A Fe_V center in B2 VRu (space group Pm-3m) (25% Fe) was studied in revTPSS, where its density of states within about 0.4 eV of the Fermi level equals 1.166 states/eV per atom, its spin polarisation near the Fermi level equals -20.85 %, its net spin moment of the cell equals 3.279 μB and its largest spin moment on one atom equals 2.917 μB.

Within r2SCAN, a Ni_Ge (q = 0) center in Ni3Ge (space group P6_3/mmc) (24-atom cell) is found to have a mean outward shift of the defect site's first shell of neighbours of -0.011 Å and a largest shift of a host atom of 0.032 Å.

Y substituting for Zn (site 2 of 3) in CdZn3O4 (space group Pm) (1 in 12) was studied in PBEsol, where its computed widest gap near the Fermi level equals 0.410 eV and its computed gap between filled and empty levels equals 0.000 eV. As measured, CdZn3O4 (alloy, P63mc) has a band gap of 2.46 eV (film, near-band-edge luminescence).

Within r2SCAN, an I_i (q = 0) center in Sc7NiI12 (space group R-3) (40-atom cell, from the pure elements) is found to have a formation energy of 0.78 eV.

Within B1WC, a Se_S center in braggite (PdPt3S4) (1 in 16) is found to have a computed widest gap near the Fermi level of 1.170 eV and a computed gap between filled and empty levels of 1.170 eV.

A Pb_Na center in CsRbNa2S2 (space group P4mm) (1 in 8) was studied in HSE06, where its substitution energy equals 2.93 eV.

Within PBEsol, a Ni_Cr center in quaternary Heusler CrFeCoGa (space group F-43m) (1 in 8) is found to have a density of states within about 0.4 eV of the Fermi level of 1.048 states/eV per atom, a spin polarisation near the Fermi level of 60.15 %, a net spin moment of the cell of 16 μB and a largest spin moment on one atom of 1.391 μB.

Within PBEsol, CaRuRhAs2 (100) (space group I-4m2) (8.2 Å film) is found to have a surface energy of 1.42 J/m2.

A Ru_Al center in 2H delafossite CuAlO2 (5.56% Ru) was studied in PBE0-1/3, where its computed gap between filled and empty levels equals 4.027 eV, its net spin moment of the cell equals 1 μB and its largest spin moment on one atom equals 0.740 μB.

La2AgCu (110) (space group Pmc2_1) (11.0 Å film) was studied in r2SCAN, where its surface energy equals 1.07 J/m2.

The (111) surface of MoO2 (space group Fm-3m) (8.5 Å film) was studied in PBEsol (remark: doubtful), where its work function equals 4.74 eV. Experiment gives MoO2 (P21/c) a work function of 5.9 eV (photoemission spectroscopy).

An As_Si center in Ti2VSi2 (space group P4/mbm) (1 in 12) was studied in PBEsol, where its density of states within about 0.4 eV of the Fermi level equals 0.596 states/eV per atom.

Ru3CoAl4 (100) (space group I4/mmm) (4.2 Å film) was studied in PBEsol, where its net magnetic moment equals 0.27 μB/atom.

Within optB88-vdW, a La_Y center in Y2Pt3NiGe4 (space group C222) (1 in 6) (remark: doubtful: the cell isn't fully relaxed) is found to have a density of states within about 0.4 eV of the Fermi level of 0.564 states/eV per atom.

Within r²SCAN+rVV10, a S_Se (q = 0) center in ordered Rb2S0.5Se0.5 (space group P4/mmm) (48-atom cell, from the pure elements) is found to have a formation energy of -0.02 eV.

Within PBEsol, La2AgSi (010) (space group P2_1/m) (8.8 Å film) is found to have a work function of 2.96 eV.

NbInS2 (11-20) (space group P-6m2) (8.2 Å film) was studied in HSE12s, where its density of states within about 0.2 eV of the Fermi level equals 0.352 states/eV per atom.

A V_Te (q = 0) center in ordered Cu2Te0.5Se2.5 (space group Pmmn) (40-atom cell, from the pure elements) was studied in HSE06 (remark: doubtful: it includes the strain energy of another functional's geometry), where its formation energy equals 0.21 eV.

Within mBEEF, CaRuB (100) (space group P4/nmm) (9.9 Å film) is found to have a density of states within about 0.2 eV of the Fermi level of 0.501 states/eV per atom.

FeIrGa (space group P-62m) was studied in HSE06, where its computed band gap equals 0.00 eV.

Within B1WC, an In_Zn center in LiNbO3-type ZnTiO3 (space group R3c) (1 in 8) is found to have a computed gap between filled and empty levels of 0.000 eV, a net spin moment of the cell of 1 μB and a largest spin moment on one atom of 0.142 μB.

Within HISS, Mg2ScPd2 (10-11) (space group P-3m1) (12.7 Å film) is found to have a computed band gap of 0.00 eV.

Cl substituting for S (site 5 of 8) in TaNb2WS8 (space group R3m) (1 in 24) was studied in optB88-vdW (remark: doubtful: it includes the strain energy of another functional's geometry), where its substitution energy equals -0.61 eV.

Within HSE12s, a (11-20)-oriented slab of Fe6Co (about 10 Å thick ({321} on the underlying cubic axes)) is found to have a density of states within about 0.2 eV of the Fermi level of 0.325 states/eV per atom, a spin polarisation near the Fermi level of -30.66 % and a largest spin moment on one atom of 3.325 μB.